DFT results

| formula | symmetry | system | functional | remark | result | experiment |
|---|---|---|---|---|---|---|
| Sn$_2$SSe$_3$ | C2/m | -2% equibiaxial strain in (100) | PBE+D3(BJ) | - | volume 24 Å³ per atom | - |
| Al$_6$As$_2$PSb$_3$ | Cm | +0.75% [100]/[010] shear strain | PET-OMat-S (machine-learned potential) | - | energy relative to the unstrained cell 0.142 meV/atom; shear stress 0.246 GPa | - |
| cuprite (Cu$_2$O) | - | - | DFT (PBE) | - | calculated smallest direct gap 0.509 eV | band gap = 2.17 eV (cuprite) |
| La2FeAlO6 | C2/m | - | revPBE | - | net magnetic moment 0.5 μB per atom | - |
| HfPtS4 | P2/m | - | PBE+D3(BJ) | - | lattice constant a 5.635 Å; lattice constant b 3.595 Å; lattice constant c 5.881 Å; density 6.999 g/cm³; mean distance to the nearest neighbour 2.445 Å; β of the conventional cell 92.22 ° | - |
| Ta3W2C5 | C2/m | - | DFT (r2SCAN) | - | formation energy -0.3 eV per atom | - |
| hexagonal La2O3 | P-3m1 | -1.5% uniaxial strain along [1-100] | DFT (PBEsol) | - | mean transverse strain 0.670 % | - |
| trigonal Cd4SSeTe2 | P3m1 | (0001)-plane biaxial strain: +1.5% | MACE-MPA-0 (machine-learned potential) | - | energy relative to the unstrained cell 3.063 meV/atom; mean in-plane stress, positive in tension 0.985 GPa | - |
| wurtzite InP | P63mc | - | GFN1-xTB (tight binding) | - | shear modulus (Hill average) 25.39 GPa; Young's modulus (Hill average) 67.71 GPa; elastic constant C11 103.2 GPa; elastic constant C12 52.20 GPa; elastic constant C13 43.24 GPa; elastic constant C33 126.8 GPa | InP (F-43m): shear modulus = 33 GPa; InP (zincblende, F-43m): Young's modulus = 92 GPa (single crystal, 300 K, any direction within (111) plane, derived from measured elastic constants, ultrasound velocity) |
| Mg$_2$Cu | Fddd | ε_[010] = +1%, uniaxial | DFT (r2SCAN) | - | longest distance from Mg to its first shell of neighbours 3.391 Å; mean transverse strain -0.205 % | - |
| Ga$_2$B$_2$N$_3$As | Pmm2 | fixed Al$_2$B$_2$N$_3$As cell | rVV10 | without LO-TO splitting | highest zone-center phonon frequency 1104 cm⁻¹ | - |
| ZrSbS$_2$ | Pmm2 | - | DFT (PBE) | - | volume 23 Å³ per atom | - |
| NbSiC$_2$ | P6$_3$mc | - | MACE-MPA-0 (machine-learned potential) | - | formation energy 0.1 eV per atom | - |
| YZrS$_2$ | R$\bar{3}$m | external pressure of 6 GPa | WC | - | calculated band gap 0.0 eV | - |
| Pd$_4$GeSi$_3$ | Pm | +2% strain along [100], no Poisson relaxation | DFT (PBE) | - | density of states within about 0.2 eV of the Fermi level 0.268 states/eV per atom; energy relative to the unstrained cell 3.529 meV/atom; uniaxial stress, positive in tension 3.708 GPa | - |
| ZrMoS4 | P-6m2 | +3% biaxial strain in the (0001) plane | rev-vdW-DF2 | - | strain normal to the (0001) plane -1.181 % | - |
| Y2GaSn2As | Amm2 | -1.6% uniaxial strain along [100] | DFT (PBE) | - | volume 24 Å³ per atom | - |
| SnO$_2$ | P$\bar{3}$m1 | - | DFT (LDA) | - | volume 13 Å³ per atom | SnO2 (P42/mnm): volume = 11.91 Å³/atom (diffraction) |
| Pb$_2$SSe | P4/mmm | external pressure of 1 GPa | PBE+SOC | doubtful: the gap is so narrow that the bands may be crossed or inverted | calculated smallest direct gap 0.023 eV | PbS0.5Se0.5 (alloy, Fm-3m) at ambient pressure: band gap = 0.33 eV (300 K) |
| cubic perovskite PbSnO$_3$ | - | - | revPBE | - | mean electron effective mass 0.27 electron masses | - |
| WHfSi$_2$O$_8$ | Imm2 | -1% equibiaxial strain in (001) | DFT (PBEsol) | doubtful: the gap is so narrow that the bands may be inverted | hole mass (harmonic mean over directions) 2.550 m_e | - |
| W$_4$SeTe$_7$ | Pm | +1.12% [001]/[010] shear strain | DFT (LDA) | - | density of states within about 0.4 eV of the Fermi level 0.291 states/eV per atom | - |
| Ru2NiSi6 | I4/mmm | - | DFT (r2SCAN) | - | volume 14 Å³ per atom | - |
| Cu$_3$FeSb$_2$ | P4mm | - | MACE-MPA-0 (machine-learned potential) | - | shear modulus (Hill average) 29.30 GPa; Young's modulus (Hill average) 78.90 GPa; elastic constant C11 110.2 GPa; elastic constant C12 60.79 GPa; elastic constant C13 76.84 GPa; elastic constant C33 133.9 GPa | - |
| TlGaAs$_2$ | P4/mmm | - | DFT (PBEsol) | - | elastic constant C44 17.85 GPa | - |
| Mg$_3$ZnO$_4$ | R$\bar{3}$m | -1.5% equibiaxial strain in (10$\bar{1}$0) | DFT (PBEsol) | - | energy relative to the unstrained cell 5.272 meV/atom | - |
| InGa$_2$AlSb$_4$ | Cm | - | revPBE | doubtful: it includes the strain energy of another functional's geometry | formation energy -0.2 eV per atom | - |
| MgAl$_2$O$_4$ | R3m | -1.5% equibiaxial strain in (0001) | LAK | - | hole mass (harmonic mean over directions) 1.670 m_e; energy relative to the unstrained cell 6.802 meV/atom; mean in-plane stress, positive in tension -7.471 GPa | - |
| AuNiSn$_2$ | P$\bar{3}$m1 | - | revTPSS | - | density of states within about 0.2 eV of the Fermi level 0.454 states/eV per atom; mean Fermi velocity 7.409 10⁵ m/s | - |
| RuNiGe$_4$ | R$\bar{3}$m | +3% equibiaxial strain in (11$\bar{2}$0) | SevenNet-0 (machine-learned potential) | - | volume 17 Å³ per atom | - |
| InGa$_2$BN$_4$ | P3m1 | - | HSEsol | - | calculated smallest direct gap 2.007 eV | - |
| tetragonal Sn2HfRuO6 | P4/mmm | under an applied pressure of 16 GPa | hybrid DFT (HSE06) | - | calculated band gap 0.0 eV | - |